Calculated properties

When ZnGa2Se4 [Fmm2] is calculated with optB86b-vdW (remark: doubtful: it includes the strain energy of another functional's geometry), the energy relative to the I4̄ ordering is 6.141 meV per atom.
We ran GGA-PBE on monoclinic Cd₄HgZnS₆ [Cm] (under 4 GPa) and found that its volume per atom is 23.6 Å³ per atom.
We ran r²SCAN on Rb2PbSnF6 [P4/mmm] and found that its volume per atom is 21.3 Å³ per atom.
When orthorhombic IrPtSi₂ [Pmn2₁] is calculated with SCAN (remark: doubtful: it includes the strain energy of another functional's geometry), the ΔEf is -0.83 eV per atom.
We ran SevenNet-0 (machine-learned potential) on cubic Na₂YAuCl₆ [Fm3̄m] and found that its ΔEf is -1.52 eV per atom.
When orthorhombic Ga₂B₃N₄P [Imm2] is calculated with PET-OMat-S+D3(BJ) (machine-learned potential), the Debye temperature ΘD from the average sound velocity is 916.6 K.
When B20 CoSi is calculated with PET-OMAD-S (machine-learned potential), the lowest zone-center optical phonon frequency (negative if imaginary) is 186.4 1/cm.
We ran GGA-PBEsol on Cu2SnS3 [Cc] (remark: doubtful: it includes the strain energy of another functional's geometry) and found that its ΔEf is -0.37 eV per atom. Measurements on Cu2SnS3 (Cc) find a formation enthalpy of -264 kJ/mol (from its formation enthalpy from sulphides).
We ran PBE+D3 on rhombohedral LuTlPI [R3m] and found that its theoretical minimum direct band gap is 2.314 eV.
We ran PBE+D3(BJ) on Mo2S3Te [P3m1] and found that its volume per atom is 18.8 Å³ per atom.
We ran LDA on monoclinic CuSbBr₄ [P2/m] and found that its Debye temperature ΘD from the average sound velocity is 156.8 K.
When rhombohedral ordered Sn₀.₂Si₀.₈C [R3m] is calculated with LDA (remark: doubtful: it includes the strain energy of another functional's geometry), the ΔEf is 0.05 eV per atom.
We ran r²SCAN on ferroelectric orthorhombic HfO₂ (under 9 GPa) and found that its volume per atom is 10.6 Å³ per atom. Experiment gives HfO2 (P21/c) at ambient pressure a volume of 11.53 Å³/atom (diffraction).
When tetragonal ordered Cd₀.₅Hg₀.₅Se [P4̄m2] is calculated with WC, the volume per atom is 29.3 Å³ per atom.
When B2 W₀.₅Mo₀.₅ [Pm3̄m] is calculated with r²SCAN, the density of states N(E) averaged over approximately EF ± 0.2 eV is 0.472 states/eV per atom and the mean carrier speed at the Fermi energy is 6.458 10⁵ m/s.
We ran LDA on MnCl2 [C2/m] (+2.4% biaxial strain in the (001) plane) and found that its largest local magnetic moment (spin contribution) is 4.277 μ_B, its E_strained − E_unstrained is 5.718 meV per atom and its mean in-plane stress σ∥ (positive = tensile) is 1.827 GPa.